Q: What does r2SCAN give for Fe2GdGe2 (I4/mmm, no. 139)?
A: The volume is 16.9 Å³/atom.

Q: What does r²SCAN+rVV10 give for BeHg3Te4 (P-43m, no. 215)?
A: The volume is 31.3 Å³/atom.

Task: estimate the r2SCAN result for Hf5Ge3 (I4/mcm, no. 140).
Answer: volume 18.9 Å³/atom

Task: estimate the r2SCAN result for GaCo4Fe3 (R-3m, no. 166).
Answer: volume 11.4 Å³/atom

Q: What does r²SCAN+rVV10 give for In3Se2S2 (C2/m, no. 12)?
A: The volume is 23.5 Å³/atom.

Task: estimate the r²SCAN+rVV10 result for Ag2CdSiS4 (Pmn21).
Answer: volume 21.9 Å³/atom

Q: What does r2SCAN give for GaAgPt2 (P4/mmm, no. 123)?
A: The volume is 15.4 Å³/atom.

Task: estimate the vdW-DF3-opt2 result for Mg4ZnO5 (I4/m).
Answer: volume 9.5 Å³/atom

Task: estimate the r2SCAN result for Ir2La5 (C2/c, no. 15).
Answer: volume 30.6 Å³/atom

Q: What does r2SCAN give for InGd2SbO7 (Imma, no. 74)?
A: The volume is 13.2 Å³/atom.

Task: estimate the r2SCAN result for Bi7O5F11 (C2, no. 5).
Answer: volume 14.9 Å³/atom
Measurements on it find a volume of 14.85 Å³/atom (293 K, diffraction).

Q: What does HSE06 give for Al2GeSe (I-42d)?
A: The volume is 23.8 Å³/atom.